First-principles data

cubic hafnium orthosilicate in #216, (110) facet, t_film = 11.7 Å | MACE-MPA-0+D3(BJ) (machine-learned potential) | surface formation energy: 1.5 J m⁻²
rhombohedral VGaC2 in #160, Va_C^{0} (next to 1 Ga and 3 V), 28-atom supercell, referenced to the pure elements | PBE+rVV10L (remark: doubtful: it includes the strain energy of another functional's geometry) | defect formation energy: 1.6 eV
tetragonal NiCoHfSi2 in #119 | MACE-MPA-0 (machine-learned potential) | elastic modulus C44: 97.72 GPa
InGaSe2 in R3m, sheet, 2 layers | PBE+D3 (remark: doubtful) | ionization energy: 5.7 eV
hexagonal manganese bismuth in #194, (11-20) facet, t_film = 8.4 Å | WC | magnetic moment: 1.8 μ_B/atom
orthorhombic NiFeB2 in #26 | GGA-PBEsol | volume: 8 Å³ per atom
CuAl in P-6m2, In substituting for Cu, 1 in 18 | r²SCAN (remark: doubtful) | substitutional energy: 2.0 eV
hexagonal LiO in P63/mmc, F substituting for O, 1 in 16 | HSEsol | theoretical largest energy gap near the Fermi level: 3.467 eV | theoretical HOMO-LUMO energy gap ΔEHL: 0.486 eV | net μ_spin per cell: 1 μ_B | max. atomic spin moment ms: 0.642 μ_B [experiment: undoped LiO (P63/mmc): optical gap = 3.0 eV (powder, 295 K, UV/Vis diffuse reflectance)]
rhombohedral GeSi5C5Sn in #146, B_Si (site 2 of 3), on 1 of 10 sublattice sites | PET-OMat-S (machine-learned potential) | substitutional energy: 1.0 eV
tetragonal strontium hydride bromide in #129, S_Br, on 1 of 16 sublattice sites | RPBE | net μ_spin per cell: 1 μ_B | max. atomic spin moment ms: 0.594 μ_B
monoclinic arsenic selenide in #12, atomically thin sheet, 1-layer slab | r2SCAN+rVV10 (remark: doubtful: it includes the strain energy of another functional's geometry) | formation enthalpy: 0.0 eV/atom
3C-silicon carbide, (110) facet, film thickness: 4.6 Å, termination: H | PBE+D3(BJ) | ionization energy: 5.2 eV
FeCoPd2 in Pmmm | EAM (force field) (remark: without LO-TO splitting) | highest Γ-point phonon frequency: 252 cm-1
trigonal In2AuNi2 in #156, (11-20) facet, t_film = 4.3 Å | GGA-PBE | near-Fermi-level density of states (DOS, window half-width ≈ 0.2 eV): 0.658 states/eV per atom
monoclinic VNb4Ta3C5N3 in #8 | r²SCAN | formation enthalpy: -0.7 eV/atom
Ti4Mo2AlSn in R-3m, neutral Sn-on-Mo antisite, 32-atom cell, from the pure elements | PET-OMat-S (machine-learned potential) | defect formation energy: 0.3 eV